Computed values

- chalcopyrite silver indium ditelluride: r2SCAN average volume per atom 34.1 Å^3/atom [experimental value: volume 33.02 Å³/atom (diffraction)]
- LaMgAl in Pnma, no spin: r2SCAN average volume per atom 26.8 Å^3/atom
- Cu2Mn2OTe2 in I4/mmm: r2SCAN formation energy per atom -0.62 eV/atom
- LiMnTe2 in P3121: r2SCAN formation energy per atom -0.68 eV/atom